Computed values

HfPdCuIn [F-43m, No. 216], +3% (110) biaxial strain | HSE06 | calculated E_gap 0.0 eV
GaAl₄PAs₄ [Imm2, No. 44], pressurized to 3 GPa | r2SCAN | ε(0) 10
SrCaCdAsSb [Cmc2₁, No. 36], -1% [100] uniaxial strain | MACE-MPA-0 (machine-learned potential) | strain energy per atom 0.571 meV atom⁻¹ | uniaxial stress (+ tensile, − compressive) -0.621 GPa
ScAl₂Si [I4/mmm, No. 139] | PBEsol | second-order elastic constant C13 36.66 GPa | second-order elastic constant C33 180.1 GPa | second-order elastic constant C44 78.76 GPa | direction-averaged Drude plasma frequency 5.506 eV | ħω_p,ab 5.576 eV | intraband plasma energy for polarisation parallel to the c axis 5.363 eV
K₂ScInI₄Br₂ [P-1, No. 2] | r2SCAN (remark: doubtful) | electron band mass 1.13 m_e
MgCd₃Se₂Te₂ [Amm2, No. 38] | HSE06 | enthalpy of formation -0.8 eV/atom
LiAgIn2 [Fm-3m] | MACE-MPA-0 (machine-learned potential) (remark: without LO-TO splitting) | maximum zone-center phonon frequency (no LO-TO splitting) 242 cm⁻¹
silver aluminum selenide [P-4m2, No. 115] | HSE06 | calculated minimum direct band gap 1.833 eV [measured: AgAlSe2 (I-42d): band gap 2.55 eV]